Simulation summary

## rhombohedral trizirconium tetranitride (Zr₃N₄) (space group R3̄m), -0.8% biaxial strain parallel to (0001)
DFT (PBEsol) results
remark: without LO-TO splitting
highest Γ-point phonon frequency: 696 cm-1

## orthorhombic Cs3 F10 Rb1 Sb2 (space group Amm2)
TPSSh results
computed band gap: 5.78 eV

## LaCoP (space group I41md), +1.6% biaxial strain in the (001) plane
DFT-LDA results
electronic density of states near the Fermi level (within about 0.2 eV): 1.049 states/eV per atom
strain energy per atom: 5.671 meV per atom
direction-averaged in-plane stress σip (positive for tension): 2.977 GPa

## kotulskite (palladium monotelluride), +0.5% biaxial strain parallel to (0001)
DFT (PBEsol) results
computed band gap: 0.00 eV
measured: unstrained PdTe (NiAs type, P63/mmc): band gap 0 eV (a metal, no gap)

## trigonal Al3 In1 N6 Sc2 (space group P3m1)
HSE06+BSE results
589 nm refractive index with excitonic contributions included: 2.706

## Sc3ZrAs2 (space group P-4m2), on the lattice of Sc3ZrSb2
DFT (PBEsol) results
electronic density of states near the Fermi level (within about 0.2 eV): 0.880 states/eV per atom
direction-averaged Drude plasma frequency: 2.699 eV
Drude ħω_p (ab-plane component): 3.105 eV
intraband plasma frequency ωp (E ∥ c): 1.606 eV
orientation-averaged ρλ product: 19.68 10⁻¹⁶ Ω m²
bulk resistivity × MFP, basal plane: 15.20 10⁻¹⁶ Ω m²

## tetragonal Br1 Cl1 O2 Y2 (space group P4mm)
DFT (PBEsol) results
conduction-band effective mass: 0.76 m0

## tetragonal N2 Ta1 Zn1 (space group I4₁/amd)
HSE06 hybrid DFT results
computed band gap: 0.00 eV

## rhombohedral H1 Mg2 N1 (space group R3̄m)
DFT-LDA results
volume: 10.6 Å³/atom

## CaAuSi2 (space group P63/mmc)
DFT (PBEsol) results
E_form: -0.34 eV atom⁻¹

## In2NSb (space group R3m)
PET-MAD-S 1.6 (machine-learned potential) results
remark: without LO-TO splitting
highest Γ-point phonon frequency: 554 cm-1

## monoclinic B3 C1 Ti2 Zr4 (space group C2), constrained to the Hf₂Zr₄B₃C lattice
DFT (PBEsol) results
computed band gap: 0.00 eV

## hexagonal Br2 H1 Y1 (space group P6₃/mmc), +1.2% biaxial strain parallel to (0001)
DFT-LDA results
volume: 21.0 Å³/atom

## tetragonal Mo3 Pt2 Rh1 (space group P4/mmm), constrained to the Ta₃RhPt₂ lattice
DFT-LDA results
electronic density of states near the Fermi level (within about 0.2 eV): 0.945 states/eV per atom

## rhombohedral Br6 Cs1 Sb1 (space group R3̄)
rSCAN results
remark: doubtful: it includes the strain energy of another functional's geometry
E_form: -1.05 eV atom⁻¹

## orthorhombic Mg1 P2 (space group Pna2₁)
MACE-MPA-0 (machine-learned potential) results
E_form: -0.36 eV atom⁻¹

## monoclinic Al4 Ta1 Ti3 (space group C2)
HSE06 hybrid DFT results
remark: doubtful: the average over energy may be far from the value at the Fermi level itself, and can even change the other way
electronic density of states near the Fermi level (within about 0.2 eV): 0.505 states/eV per atom

## tetragonal Na2 P1 S4 Tl1 (space group I4̄2m)
SG4 results
remark: without LO-TO splitting
highest Γ-point phonon frequency: 528 cm-1

## orthorhombic Au1 Pd3 W2 (space group Pmm2)
DFT (PBEsol) results
remark: without LO-TO splitting
highest Γ-point phonon frequency: 219 cm-1

## orthorhombic Ca2 Ni1 Pd1 Zn1 (space group Imm2), pressurized to 20 GPa
HSE06 hybrid DFT results
lowest optical phonon frequency at Γ (imaginary shown as negative): 114.7 cm-1

## orthorhombic Ba2 O6 Pb1 Ti1 (space group Amm2)
SevenNet-l3i5 (machine-learned potential) results
compression modulus: 90 GPa

## orthorhombic B1 Cl2 F1 (space group Cmcm), pressurized to 6 GPa
r2SCAN+D3(BJ) results
lowest optical phonon frequency at Γ (imaginary shown as negative): 76.43 cm-1

## trigonal Cu1 Lu1 S2 (space group P3m1)
DFT-LDA results
volume: 18.2 Å³/atom
measured: Cu1 Lu1 S2 (Pnma): volume 20.06 Å³/atom (diffraction)

## tetragonal Pd2 Ta1 Ti1 (space group P4mm)
vdW-DF3-opt1 results
electronic density of states near the Fermi level (within about 0.2 eV): 0.474 states/eV per atom
mean Fermi velocity ⟨vF⟩: 4.114 10⁵ m/s

## monoclinic Ca4 Sc1 Se6 Y1 (space group C2/m)
r2SCAN meta-GGA results
Sc–neighbour distance averaged over the 6 closest atoms: 2.826 Å
Y–neighbour distance averaged over the 6 closest atoms: 2.901 Å

## monoclinic Al1 As2 In3 Sb2 (space group C2)
HSEsol+SOC results
computed band gap: 0.70 eV

## tetragonal Ge1 Hf2 (space group I4/mcm), uniaxially strained by +1.5% along [100]
HSE06 hybrid DFT results
remark: doubtful
electronic density of states near the Fermi level (within about 0.2 eV): 0.334 states/eV per atom

## Pb4CdTe5 (space group R-3m)
PET-OMAD-S (machine-learned potential) results
E_form: -0.35 eV atom⁻¹

## B11 TiCu, biaxially strained by +3% in the (110) plane, cell otherwise fixed
SevenNet-l3i5 (machine-learned potential) results
strain energy per atom: 25.87 meV per atom
direction-averaged in-plane stress σip (positive for tension): 8.876 GPa

## orthorhombic As1 Ca1 Cd1 Sb1 Sr1 (space group Cmc2₁)
DFT (PBEsol) results
E_form: -0.92 eV atom⁻¹

## monoclinic Cd2 Ga1 Na1 S1 Se3 (space group Cm)
DFT (PBEsol) results
lowest optical phonon frequency at Γ (imaginary shown as negative): 45.58 cm-1

## rhombohedral Ba3 Mo1 O6 (space group R3̄)
HSE06 hybrid DFT results
remark: without LO-TO splitting
highest Γ-point phonon frequency: 757 cm-1